Computed values

With mBJ, we obtain for ZnCdIn4Se8 in C2 (+1% uniaxial deformation along [001], cell otherwise fixed) a computed band gap of 1.97 eV.
Calculations on InAl5N6 in P3m1 (+5.4% shear strain between [1-100] and [11-20]) with HSE06@PBE yield a computed band gap of 2.47 eV.
Calculations on Ti3C2Ge in P63/mmc (-0.8% biaxial strain in the (0001) plane) with PBEsol yield a computed band gap of 0.00 eV. In experiments on unstrained Ti3C2Ge (MAX phase, P63/mmc), the band gap is 0 eV (a metal, no gap).
Calculations on ZrNbC2 in R-3m with r2SCAN+rVV10 yield a computed band gap of 0.00 eV.
Calculations on InGaTe2 in R3m with r2SCAN+rVV10 yield a computed band gap of 0.25 eV.
With RPBE, we obtain for SnGe3Se4 in Cm (+4.5% shear strain between [001] and [010]) a computed band gap of 0.35 eV.
With rev-vdW-DF2, we obtain for MgCdCu2O4 in P4mm (at 5 GPa) a computed band gap of 0.00 eV.
With GW (G₀W₀@PBE), we obtain for Na2KAlF6 in Fm-3m a computed band gap of 9.40 eV.
With GW (G₀W₀@PBE), we obtain for GeTiO3 in P4mm a computed band gap of 3.04 eV.
With HSE06@PBE, we obtain for an ultrathin sheet of Sb2Se2Te (uniaxial strain of +2.25% in the sheet plane, transverse to the shortest primitive vector, no Poisson relaxation) a computed band gap of 1.09 eV.
With optB88-vdW, we obtain for rutile NbO2 (under 9 GPa pressure) a computed band gap of 0.00 eV. When NbO2 (I41/a) at ambient pressure is measured, the band gap is 0.88 eV.
With PBE, we obtain for BaSrTiPbO6 in Pmm2 (+2.4% biaxial strain in the (001) plane, other dimensions held) a computed band gap of 0.92 eV.
With r2SCAN, we obtain for Y2In3N5 in Immm (on the lattice of Y2Sc3N5) a computed band gap of 0.99 eV.
Calculations on Ga3AlAsP2Sb in Pm with PBEsol yield a computed band gap of 0.39 eV.
With LDA, we obtain for MgHgS2 in R3m (+3% biaxial strain parallel to (0001)) a computed band gap of 0.59 eV.
Calculations on AlB7N8 in Imm2 with LDA yield a computed band gap of 2.49 eV.
With HSE06@PBE, we obtain for In6AlGaSe8 in Amm2 a computed band gap of 0.85 eV.
With GW (G₀W₀@PBE), we obtain for GeSi3 in P3m1 (+0.8% [0001] uniaxial strain) a computed band gap of 0.92 eV.
With HSE06@PBE, we obtain for WMo3S6Se2 in Pmm2 (+1.2% shear strain between [100] and [001]) a computed band gap of 1.35 eV.
Calculations on Pb2HfTiO6 in I4mm with RPBE yield a computed band gap of 2.29 eV.
Calculations on Zr4TaNbMo2N8 in Fmm2 (+3% biaxial strain parallel to (001)) with PBE yield a computed band gap of 0.00 eV.
Calculations on Al2PAs in R3m (-3% [0001] uniaxial strain) with HSE06@PBE yield a computed band gap of 1.91 eV.
Calculations on NaVO2 in C2/m with PBE+U yield a computed band gap of 2.47 eV.
With WC, we obtain for GePb2C2Sn in Imm2 a computed band gap of 0.00 eV.
Calculations on Ni2CuSn in F-43m with r2SCAN+rVV10 yield a computed band gap of 0.00 eV.
With HSE06, we obtain for BaAgAs in P63/mmc a computed band gap of 0.59 eV.
With HSE06, we obtain for SrSnHf2O6 in P4/mmm (under 2 GPa pressure) a computed band gap of 4.12 eV.
Calculations on Al5NP4 in Imm2 (-0.8% [010] uniaxial strain) with PBE yield a computed band gap of 0.63 eV.
With r2SCAN, we obtain for TiReGe in P-62m (+2% uniaxial strain along [11-20], other dimensions held) a computed band gap of 0.00 eV.
Calculations on TiHfCN in P4/mmm (+2% biaxial strain in the (001) plane, other dimensions held) with PBE yield a computed band gap of 0.00 eV.
With PBE, we obtain for MgNb2O6 in P-421m (+1.5% [110] uniaxial strain) a computed band gap of 2.52 eV. When unstrained MgNb2O6 (Pbcn) is measured, the optical gap is 4.2 eV (single crystal, 15 K, optical absorption edge).
Calculations on GaB3N3P in Cm with r2SCAN+rVV10 yield a computed band gap of 1.42 eV.